Calculated properties

| Compound | Symmetry | Functional | Result | measured |
|---|---|---|---|---|
| chalcopyrite CdSnP2 | I-42d | DFT (PBEsol) | low-frequency dielectric constant 16 | static permittivity 11.8 (chalcopyrite) |
| bixbyite In2O3 | - | AM05 | a-axis length 10.167 Å | a = 10.11 Å (cubic) |
| alpha-P4S3 | Pnma | DFT (PBEsol) | a-axis length 10.277 Å; b-axis lattice constant 9.416 Å; c 14.223 Å | a = 10.456, b = 9.548, c = 13.625 Å (diffraction, on the paper's own axes) |
| α-Zr | - | revPBE | second-order elastic constant C33 160 GPa; second-order elastic constant C44 27.8 GPa; second-order elastic constant C66 41.4 GPa | C33 164.8 GPa (single crystal, ultrasonic), C44 32 GPa (single crystal, ultrasonic), C66 43.2 GPa (α, single crystal, 73 K) |